When ullmannite-type PdSbS is calculated with r²SCAN, the net spin moment is 0.00 μB/atom. We ran r2SCAN with the coupling to phonons on AlSc2Si (No. 38) and found that its Sommerfeld coefficient γ (r2SCAN, SOC-corrected where applicable) is 6.85 mJ/(mol K²). We ran r²SCAN on Hf3ScN4 (No. 65) and found that its shear elastic modulus is 181 GPa and its modulus of elasticity in tension is 442 GPa. When CoCu2O4 (No. 227) is calculated with Meep, on r2SCAN+U, the wire-grid PER at 193 nm is 9.5 dB and the wire grid polarizer transmission (193 nm) is 40 %. When IrHoSi2 (No. 63) is calculated with r²SCAN, the bulk modulus B is 145 GPa. When the (001) face of Ni5Fe2Zr2 (No. 12) is calculated with r²SCAN, the surface energy γ is 2.15 J/m2. We ran r2SCAN+rVV10 on InZn2Se4 (No. 82) and found that its shear elastic modulus is 12 GPa and its modulus of elasticity in tension is 34 GPa. When barium metaantimonate (No. 162) is calculated with HSE06, the calculated band gap is 4.93 eV. When BeGeSbP (Cc) is calculated with HSE06, the calculated band gap is 0.79 eV. We ran r2SCAN+U on CrPdF6 (No. 2) and found that its theoretical density is 4.72 g/cm³ and its signed distance to the hull of all other phases (positive above) is 42 meV per atom. We ran r2SCAN+U on CaAu2O4 (I41/a) and found that its relative weight of four-phonon processes in the scattering of heat-conducting phonons at 300 K (r2SCAN+U Boltzmann transport) is 4.0 %. When sulvanite-type copper vanadium telluride (No. 215) is calculated with derived from AMSET without the carriers' screening of phonons (r2SCAN's bands fitted to HSE06's, with spin-orbit coupling), and from the phonons' Boltzmann equation (r2SCAN+rVV10), the peak n-type ZT at 600 K with the lattice thermal conductivity scaled from 300 K is 0.73. We ran r²SCAN on the (211) face of CsCl-type CoSc and found that its vacuum work function is 3.46 eV. When NpAgSe2 (No. 14) is calculated with r²SCAN, the shear elastic modulus is 23 GPa and the modulus of elasticity in tension is 62 GPa. When Hf5N4 (No. 166) is calculated with r²SCAN, the net spin moment is 0.00 μB/atom. We ran r2SCAN's bands fitted to HSE06's (with spin-orbit coupling) on Sc3BiS6 (No. 11) and found that its bandgap of the input band structure (HSE06 with SOC) is 2.00 eV. We ran r²SCAN on Ag2FeGeSe4 (Pmn21) and found that its shear elastic modulus is 16 GPa and its modulus of elasticity in tension is 43 GPa. We ran r2SCAN, from the elastic constants on Gd2Hf2O7 (Fd-3m) and found that its polycrystalline longitudinal sound velocity is 5.97 km s⁻¹, its S-wave velocity VS of the polycrystalline aggregate is 3.38 km s⁻¹ and its ΘD (elastic) is 472 K. We ran r2SCAN+U on Cu3Na5HAs4O16 (No. 2) and found that its atomic volume is 12.3 Å³/atom. We ran r²SCAN on IrCa6Sr2 (No. 225) and found that its bulk modulus B is 17 GPa. When FeNd3O6 (No. 36) is calculated with r2SCAN, with HSE06's ε∞, the maximum zone-center phonon frequency with LO-TO splitting is 655 cm⁻¹ and the static birefringence Δn(0) is 0.085. We ran r²SCAN on NbThSi3 (No. 194) and found that its theoretical density is 7.20 g/cm³, its signed distance to the hull of all other phases (positive above) is -29 meV per atom, its atomization energy per atom is 5.94 eV per atom and its DOS at the Fermi level is 0.31 per eV per atom. We ran r²SCAN on Pr2TiO5 (Pnma) and found that its bulk modulus B is 134 GPa. When Ag2GeSeS2 (Cmc21) is calculated with HSE06, the calculated band gap is 1.46 eV. When PKU-5 (Al4B6O15) (temperature: 300) is calculated with HSE06, the lattice thermal conductivity along the most conductive direction at 300 K from the Boltzmann transport equation with HSE06 is 22.70 W/m-K, the average isotopically pure lattice thermal conductivity at 300 K (BTE, HSE06) is 14.38 W/m-K, the Γ_4ph/Γ_total of heat-carrying modes (300 K, BTE, HSE06) is 5.6 %, the phonon mean free path at 50% cumulative lattice thermal conductivity at 300 K (BTE, HSE06) is 78.4 nm, the BTE-calculated a-axis lattice thermal conductivity κL at T = 300 K at the HSE06 level is 10.14 W/m-K and the phononic thermal conductivity κph parallel to the crystallographic b axis at 300 K from the BTE at the HSE06 level is 10.14 W/m-K. When perovskite neodymium orthochromite is calculated with r2SCAN+U (remark: 4f levels left out), the calculated band gap is 2.95 eV. Measurements on it find an optical gap of 3.1 eV (at room temperature, from a Tauc plot of absorption, on a polycrystal). We ran r2SCAN+DMFT at 600 K with a fixed double counting on Co2ZnGa (I4/mmm) and found that its relative change in ρ at one-tenth of the assumed scattering rate is 85 %. We ran r²SCAN on ordered ZnSn0.5Si0.5Sb2 (No. 82) and found that its E_f is -0.06 eV per atom. We ran Boltzmann equation in r2SCAN+rVV10 on SnGeTe3 (No. 162) (remark: without scattering by electrons; metallic, and in good metals electrons carry most of the heat; the lattice part leaves out scattering by electrons, so may be too high) and found that its lattice thermal conductivity anisotropy ratio κ_max/κ_min at 300 K (BTE, r2SCAN) is 2.43, its lattice thermal conductivity along the least conductive direction at 300 K (BTE, r2SCAN) is 0.93 W/m-K and its mean phonon thermal conductivity κph at 300 K calculated using r2SCAN with van der Waals corrections is 1.8 W/m-K. When the (001) face of PdVTi2 (No. 123) is calculated with r²SCAN, the surface energy γ is 1.85 J/m2. When AlScMgO4 (No. 160) is calculated with HSE06, the calculated Eg (direct) is 6.13 eV, the theoretical density is 3.54 g/cm³ and the signed distance to the hull of all other phases (positive above) is 53 meV per atom. When Ta2Ca4O9 (No. 165) is calculated with Boltzmann equation in r2SCAN, the proportion of κL due to wave-like phonon tunnelling at 300 K (Boltzmann equation, r2SCAN) is 10.38 %, the lattice thermal conductivity anisotropy ratio κ_max/κ_min at 300 K (BTE, r2SCAN) is 1.07, the lattice thermal conductivity along the least conductive direction at 300 K (BTE, r2SCAN) is 4.74 W/m-K, the mean ratio of phonon line width to phonon frequency at 300 K (DFT-BTE, r2SCAN) is 2.03 % and the isotropic average of the lattice thermal conductivity at 300 K at the r2SCAN level is 4.85 W/m-K.